| Formula | Space group | System | Theory | Volume per atom [Å^3/atom] | experiment |
|---|---|---|---|---|---|
| In2Ga2AsSb3 | Cm | +1% equibiaxial strain in (001) | PET-OMat-S+D3(BJ) (machine-learned potential) | 30.5 | - |
| Ga2PCl | P-6m2 | - | DFT-LDA | 26.4 | - |
| MgHfSi2O7 | C2 | - | DFT (PBE) | 11.8 | - |
| Ag2In3 | C2/m | under 2 GPa pressure | r2SCAN meta-GGA | 21.1 | - |
| WMo3C4 | Pmm2 | - | DFT (PBE) | 10.5 | - |
| Ge3Si2C7 | Cm | - | PET-MAD-S 1.6 (machine-learned potential) | 10.9 | - |
| Sn2Ge3Si3 | R3m | - | PET-OMAD-S (machine-learned potential) | 24.4 | - |
| YAlO3 | Imma | - | SevenNet-0 (machine-learned potential) | 10.4 | YAlO3 (P63/mmc): volume = 12.34 Å³/atom (diffraction) |